Compound  Symmetry  System  Functional  Remark  Calculated band gap [eV]  measured
MoWN2  P-3m1  3 + 3 superlattice  PBE  -  0.00  -
platinum(IV) selenide (PtSe$_{2}$)  -  nanosheet, bilayer, one layer rotated by 180°, Se over deeper-lying Se  HSE06  -  0.98  -
ScGaIn$_{2}$O$_{6}$  P-6m2  1:1 superlattice  HSEsol  -  3.40  -
ordered GaSe$_{0.5}$S$_{0.5}$  -  nanosheet, 180°-twisted bilayer with S in the hollow position  r²SCAN+rVV10  -  2.07  -
Sc$_{2}$GaAlO$_{6}$  R3  -  PBE  -  4.53  -
Pt2SeTe  -  sheet, two layers, parallel, Se over Pt  LDA  -  0.00  -
cubic gallium mononitride  -  -  HSE06@PBE  -  2.74  band gap = 3.27 eV (zinc-blende, approximate value)
Ga2AsP  P-4m2  -  PBE  -  0.80  GaP0.5As0.5 (alloy, F-43m): band gap = 2.05 eV
CsSnIBr$_{2}$ perovskite  P4/mmm  -  AM05  -  0.30  CsSnIBr2 (alloy, Pm-3m): band gap = 1.65 eV (optical absorption onset)
In$_{2}$GaAlAs$_{2}$P$_{2}$  Pmm2  2:2 superlattice  PBE+D3  -  0.89  -
SnS2  -  sheet, two layers, parallel, S over Sn  PBE+D3(BJ)  -  1.36  -
YInCl$_{2}$  -  nanosheet, bilayer, 180° twist, Cl on top of Y  LDA  -  0.00  -
1T-TiSeS  -  1:1 superlattice  SCAN  -  0.00  -
Hf$_{2}$Ti$_{2}$CN  P2  2:2 superlattice  r2SCAN  -  0.00  -
CsLuS$_{2}$  R-3m  -  HSE06@PBE  -  3.07  -
SnGeSeTe  P4mm  -  LDA  doubtful: the gap is so narrow that the bands may be crossed or inverted  0.08  -
Hf2SnSiO8  P-1  1 + 1 superlattice  PW91  -  2.81  -
CoNiSi$_{4}$  P4/mmm  -  SCAN  -  0.00  -
Co$_{2}$Cu$_{2}$AlIn  P3m1  1:1 superlattice  SCAN  -  0.00  -
In2AlGaP4  Pm  1 + 1 superlattice  PBE+D3(BJ)  -  0.86  Al0.25Ga0.25In0.5P (alloy, F-43m): band gap = 2.25 eV (disordered alloy, at direct-indirect crossover composition)
Cu$_{2}$InGaO$_{4}$  P-3m1  1:1 superlattice  HSE06  -  1.68  -
cubic Laves phase ZrIr$_{2}$  -  -  optB88-vdW  -  0.00  band gap = 0 eV (a metal, no gap)
Hf3CN  R-3  -  MS2  -  0.00  -
Co$_{3}$Pd  Imm2  -  PBEsol  -  0.00  -
ScBiSe$_{2}$Te  -  nanosheet, bilayer, one layer rotated by 180°, Te over deeper-lying Se  r2SCAN  doubtful: so small a gap may close between the k-points  0.06  -
indium(II) telluride (InTe)  -  nanosheet, parallel-stacked bilayer, Te on top of Te  PBE+D3(BJ)  -  1.27  -
PtSSe  -  sheet  r²SCAN+rVV10  -  1.78  -
WTe2  -  sheet, two layers, parallel, Te over W  HSE06@PBE  -  1.42  -
stannite copper manganese tin selenide  -  -  RPBE  -  0.00  Cu2MnSnSe4 (kesterite, I-4): band gap = 0.88 eV (direct)
MoSTe  -  nanosheet, 180°-twisted bilayer with S in the hollow position  HSEsol  -  0.42  -
MgGeAsP  P-4  2:2 superlattice  HSE06@PBE  -  1.95  -
Ta2MoCo  Fm-3m  -  revTPSS  -  0.00  -